Calculated properties

| Compound | Space group | Case | lab value | Functional | Remark | Electron affinity [eV] |
|---|---|---|---|---|---|---|
| monoclinic diarsenic triselenide | P21/c, monoclinic | nanosheet, N = 2 layers | - | r²SCAN+D3(BJ) | - | 3.77 |
| zinc monoxide (10-10) surface | - | d_slab = 8.4 Å | electron affinity 4.6 eV ((10-10) face) | PW91 | - | 4.72 |
| ordered Sn0.5Ge0.5SSe | C2/m, monoclinic | nanosheet, N = 2 layers | - | LDA | - | 5.73 |
| monoclinic caustic soda (010) surface | - | d_slab = 5.1 Å | - | PBE | - | 1.65 |
| AlN | Fm-3m | (110) surface, 15.7 Å film | AlN (wurtzite, P63mc): electron affinity 1.9 eV (298 K) | r2SCAN | - | 3.07 |
| AlGa2N3 (100) surface | Imm2, orthorhombic | d_slab = 4.7 Å | - | PBE+D3(BJ) | - | 4.00 |
| Ti2N2O (010) surface | Cc, monoclinic | d_slab = 10.2 Å | - | LDA | - | 5.10 |
| W2MoS3Se3 | Cm, monoclinic | nanosheet, 1 monolayer | - | optB86b-vdW | doubtful | 4.00 |
| ordered Cs0.5Rb0.5GaS2 (100) surface | C2, monoclinic | d_slab = 14.1 Å | - | PBE+D4 | - | 2.19 |
| ordered In0.75Ga0.25Te0.5Se0.5 | Cm, monoclinic | nanosheet, 1 monolayer | - | r²SCAN+D4 | doubtful | 4.27 |
| SnGe2STe2 | Cm | (010) surface, 8.4 Å film | - | PBE | - | 3.94 |
| GeSb2Se4 | - | Te substituting for Se (site 4 of 4) in a sheet, 1 in 16 | - | r²SCAN+rVV10 | doubtful | 4.48 |
| Sn2PtSSe5 | Cm | sheet, 2 layers | - | LDA | doubtful | 4.88 |
| ordered Sn0.5Ge0.25Si0.25 (110) surface | C2/m, monoclinic | 6.1 Å layer with hydrogen surface passivation | - | revPBE | - | 3.28 |
| GeSiO4 | Cmmm | (010) surface, 15.3 Å film | - | MS2 | - | 5.30 |
| beta-Si3N4 | P63/m | (0001) surface, 7.3 Å film | Si3N4 (amorphous): electron affinity 2.1 eV | LDA | - | 4.19 |